Simulation summary

[PET-OMat-S (machine-learned potential)] Rh4NiMn5 (P3m1): bulk elastic modulus = 211 GPa
[vdW-DF3-opt1] Ti3Sb4 (I4/mmm, #139): electronic density of states near the Fermi level (within about 0.2 eV) = 0.768 states/eV per atom
[PBEsol+DMFT] AuCu2GaS4 (P1, #1): theoretical bandgap energy = 0.00 eV
[DFT-r2SCAN] U2N2Te (I4/mmm, #139): net spin moment = 0.80 μ_B/atom
[SevenNet-l3i5 (machine-learned potential)] LaFe2AlO6 (P4/mmm, #123) (remark: without LO-TO splitting): top zone-centre optical mode = 634 cm⁻¹
[DFT-PBEsol] MgIr2CoC (P4/mmm, #123): bulk elastic modulus = 239 GPa
[DFT-r2SCAN] Ba6Zn5O15 (R32): atomic volume = 14.8 Å^3/atom
[LAK] CuPt2AgAl4 (Cmmm): electronic density of states near the Fermi level (within about 0.2 eV) = 0.232 states/eV per atom
[DFT (LDA)] NbSnPtS6 (P3m1, #156), under +1.12% shear between [1-100] and [11-20]: electronic density of states near the Fermi level (within about 0.2 eV) = 0.270 states/eV per atom
[DFT-PBEsol] MgCo2Pb (P4/mmm, #123): θD from elastic constants = 342.4 K
[DFT (LDA)] 1T-HfSe2 (P-3m1, #164), uniaxial strain ∥ [1-100]: +4.5%, transverse dimensions constant: theoretical Eg^dir = 1.081 eV; vs observed: unstrained HfSe2 (1T, P-3m1): smallest direct gap 2.02 eV (reflectivity)
[PET-MAD-S 1.6 (machine-learned potential)] Zn5HgSe3Te3 (P3m1, #156), under +4.5% shear between [11-20] and [1-100]: strain energy per atom = 3.824 meV/atom, shear stress = 1.005 GPa
[TASK] PbMgLa2O5 (Immm, #71): theoretical Eg^dir = 3.181 eV
[MS1] La2Y3ScS9 (P3m1): directionally averaged hole effective mass (harmonic mean) = 0.656 m_0
[evGW@r²SCAN] Y4C3 (I-43d, #220), under 4.5 GPa: theoretical bandgap energy = 0.72 eV
[DFT (LDA)] SbSe2 (C2/m, #12): theoretical bandgap energy = 0.50 eV
[HSE12] Li2US3 (C2/m): net spin moment = 0.33 μ_B/atom
[DFT-r2SCAN] BaTiO3 (I4/m, #87): crystal density = 5.074 g/cm^3, mean distance to the closest neighbouring atom = 1.977 Å, a-axis length = 12.60 Å, length of lattice vector c = 3.847 Å, mean distance between the barium site and the 5 closest atoms = 2.638 Å; vs observed: BaTiO3 (perovskite, P4mm): density 6.02 g/cm³
[rSCAN] NiTa2O6 (P4_2/mnm, #136) (remark: doubtful: it includes the strain energy of another functional's geometry): formation energy = -2.73 eV per atom
[rev-vdW-DF2] BAl3N3Sb (P3m1): atomic volume = 13.2 Å^3/atom
[DFT-PBEsol] BeZnSe2 (Cm, #8), ε_[010] = +1.6%, uniaxial: conduction-band effective mass = 0.17 m_0
[r²SCAN+D3(BJ)] C5H4Br2OS2 (C2/c, #15): atomic volume = 14.8 Å^3/atom; vs observed: volume 15.00 Å³/atom (100 K, diffraction)
[DFT-r2SCAN] In2ZrC (P63/mmc): electronic density of states near the Fermi level (within about 0.2 eV) = 0.823 states/eV per atom, polycrystalline shear modulus in the Voigt-Reuss-Hill approximation = 34.49 GPa, polycrystalline Young's modulus (Hill) = 92.37 GPa, elastic constant C11 = 145.2 GPa, elastic constant C12 = 66.50 GPa, elastic constant C13 = 66.20 GPa
[PET-OMat-S (machine-learned potential)] Sr2FeWSe6 (Fm-3m, #225): atomic volume = 25.1 Å^3/atom
[DFT-r2SCAN] Zr2NbMn2 (Immm): frequency of the lowest Γ-point optical mode (negative values denote imaginary frequencies) = 123.6 cm⁻¹
[DFT-PBEsol] MnAl (Pm-3m), +0.75% uniaxial strain along [111]: atomic volume = 12.4 Å^3/atom
[DFT-r2SCAN] LaScAl2O6 (P4/mmm, #123), under 6 GPa: directionally averaged hole effective mass (harmonic mean) = 0.850 m_0
[DFT (LDA)] Cu2VSeS3 (Cm, #8): electronic density of states near the Fermi level (within about 0.2 eV) = 0.681 states/eV per atom
[r²SCAN-L] BaGa2B2O7 (Cmcm, #63): conduction-band effective mass = 0.45 m_0
[DFT-PBEsol] Rb2CaMn2Te4 (C2/m), on the lattice of Cs2CaMn2Te4: theoretical bandgap energy = 1.08 eV
[WC] FePt6Au (P4/mmm): largest atomic spin magnetic moment = 3.207 Bohr magnetons
[PET-MAD-S 1.6+D3(BJ) (machine-learned potential)] MgHg2ZnTe4 (R3m, #160), ordered R3m structure with 30% unlike-atom pairs: formation energy = -0.49 eV per atom